HSE06@PBE run on trigonal MgCd2ZnS4 [P3m1, No. 156] finished: theoretical band gap = 2.64 eV
LDA run on zinc-blende InBi finished: Debye temperature ΘD from the average sound velocity = 145.9 K; vs experiment: InBi (B10 tetragonal, P4/nmm): Debye temperature = 140 K (calorimetric, low-temperature limit)
PET-OMAD-S (machine-learned potential) run on MoPt2-type VNi2 finished: wavenumber of the lowest-lying optical phonon at the Brillouin zone centre (negative if imaginary) = 186.6 1/cm
PBE run on orthorhombic Pt2GeNi [Pmn21, No. 31] finished: theoretical density = 14.16 g cm⁻³, average distance from each atom to its closest neighbor = 2.519 Å, cell length a = 3.521 Å, cell length b = 5.388 Å, unit cell dimension c = 6.444 Å, average of the 6 shortest interatomic distances from the Ni site = 2.543 Å
PET-OMat-S (machine-learned potential) run on orthorhombic HfNiSi2 [Pmn21, No. 31], +2.25% (001) biaxial strain finished: V/N = 14.5 A^3/atom
r²SCAN run on orthorhombic FeAs [Pnma, No. 62], same cell size and shape as FeP (remark: doubtful) finished: electronic density of states near the Fermi level (within about 0.2 eV) = 0.109 states/eV per atom
PET-OMAD-S (machine-learned potential) run on monoclinic SnSi6Ge7 [C2, No. 5], +0.5% (100) biaxial strain finished: V/N = 22.2 A^3/atom
SevenNet-0 (machine-learned potential) run on tetragonal Pb2TiSnO6 [P4/mmm, No. 123] (remark: without LO-TO splitting) finished: highest phonon wavenumber at q = 0 (without LO–TO splitting) = 715 1/cm
PBE run on NaAu [Fd-3m] finished: theoretical density = 8.889 g cm⁻³, average distance from each atom to its closest neighbor = 2.988 Å, cell length a = 6.901 Å, average of the 8 shortest interatomic distances from the Au site = 2.988 Å
PBE+D3(BJ) run on rhombohedral InSbSeTe2 [R3m, No. 160], +1.5% axial strain along [1-100] at fixed cross-section finished: theoretical band gap = 0.00 eV
GLLB-SC run on monoclinic SnCl4 [P2/c, No. 13] finished: electron effective mass = 0.93 m0
rev-vdW-DF2 run on hexagonal SnCdS2 [P-6m2, No. 187] finished: V/N = 30.9 A^3/atom
LDA run on tetragonal MoPdGe [P4/nmm, No. 129], same cell size and shape as IrPdGe finished: electronic density of states near the Fermi level (within about 0.2 eV) = 0.828 states/eV per atom
SCAN run on Ru2CoNiAl4 [Cmmm], -3% biaxial strain in the (001) plane finished: electronic density of states near the Fermi level (within about 0.2 eV) = 0.455 states/eV per atom
PBE run on rhombohedral CsSbF6 [R-3, No. 148] finished: cell length a = 8.189 Å, unit cell dimension c = 8.414 Å, theoretical density = 3.759 g cm⁻³, average distance from each atom to its closest neighbor = 2.090 Å; vs experiment: a = 7.904, c = 8.261 Å (single crystal, single-crystal X-ray diffraction)
PET-OMat-S (machine-learned potential) run on Ga4AlAs5 [I-4] finished: wavenumber of the lowest-lying optical phonon at the Brillouin zone centre (negative if imaginary) = 85.61 1/cm
PBEsol run on L11 CoPt finished: formation energy = -0.02 eV per atom; vs experiment: CoPt (P4/mmm): formation enthalpy = -26.8 kJ/mol (ordered)
PBE run on orthorhombic Al3P2As [Pmm2, No. 25] finished: average high-frequency dielectric constant = 8.580
PBEsol run on β-MnO2 [P42/mnm] finished: cell length a = 4.389 Å, unit cell dimension c = 2.846 Å, theoretical density = 5.267 g cm⁻³, average distance from each atom to its closest neighbor = 1.874 Å, shortest Mn–X distance (X in the first shell) = 1.874 Å, d_max from Mn to its first coordination shell = 1.884 Å; vs experiment: a = 4.41, c = 2.88 Å (rutile type, X-ray diffraction), density = 5.234 g/cm³ (pyrolusite, rutile type, 298 K, X-ray density)
PBE0 run on wurtzite CdO [P63mc], +2% biaxial strain in the (0001) plane, other dimensions held finished: theoretical minimum direct energy gap = 1.781 eV; vs experiment: CdO (Fm-3m): smallest direct gap = 2.26 eV (polycrystal, optical, degenerate n-type, annealed at 900 C, Burstein-shifted, photocurrent spectroscopy)
PBEsol run on hexagonal ZnCuSi [P-62m, No. 189] finished: wavenumber of the lowest-lying optical phonon at the Brillouin zone centre (negative if imaginary) = -26.03 1/cm
PET-OMat-S (machine-learned potential) run on tetragonal ZrVHg [I4mm, No. 107] finished: elastic stiffness c11 = 150.7 GPa, elastic stiffness c12 = 69.97 GPa, elastic stiffness c13 = 105.1 GPa, elastic stiffness c33 = 136.9 GPa, elastic stiffness c44 = -3.35 GPa
PBE run on monoclinic LiBiHf2O6 [C2/m, No. 12], +0.8% (001) biaxial strain finished: cell length a = 10.74 Å, cell length b = 5.755 Å, unit cell dimension c = 5.397 Å, theoretical density = 7.139 g cm⁻³, average distance from each atom to its closest neighbor = 2.036 Å, shortest Hf–X distance (X in the first shell) = 1.889 Å
PBE run on anatase TiO2 [I41/amd] finished: V/N = 11.7 A^3/atom; vs experiment: volume = 11.36 Å³/atom (diffraction)
PBE run on hexagonal NdGaGe [P-6m2, No. 187] (remark: not the ground state) finished: total magnetic moment per atom = 1.19 μB/atom
PBEsol run on CaF2-type NiSi2 (remark: without LO-TO splitting) finished: highest phonon wavenumber at q = 0 (without LO–TO splitting) = 331 1/cm
PBE run on RbYS2 [R-3m], +2% biaxial strain in the (11-20) plane, other dimensions held finished: theoretical band gap = 2.36 eV; vs experiment: RbYS2 (R-3m): band gap = 4.04 eV (doped, band edge in photoluminescence excitation)
PBEsol run on simple cubic Bi [Pm-3m] finished: electronic density of states near the Fermi level (within about 0.2 eV) = 0.549 states/eV per atom, mean carrier speed at the Fermi energy = 16.95 10⁵ m/s, G_Hill = 17.66 GPa, Young's modulus E in the Hill approximation = 47.73 GPa, elastic stiffness c11 = 137.6 GPa, elastic stiffness c12 = 11.57 GPa; vs experiment: Bi (R-3m): shear modulus = 12 GPa (cast), Young's modulus = 31.9 GPa (293 K)
r²SCAN run on monoclinic TaNbCN [Pm, No. 6], -1% (001) biaxial strain finished: electronic density of states near the Fermi level (within about 0.2 eV) = 0.509 states/eV per atom
Tersoff (force field) run on wurtzite GaAs [P63mc, No. 186], +3.6% axial strain along [0001] at fixed cross-section finished: wavenumber of the lowest-lying optical phonon at the Brillouin zone centre (negative if imaginary) = 89.83 1/cm
PBE run on tetragonal InGaAl2N4 [P-4m2, No. 115] finished: K0 = 168 GPa
PBE run on rhombohedral Zr3CN [R3c, No. 161], +3.6% (0001) biaxial strain finished: (0001) out-of-plane strain = -2.134 %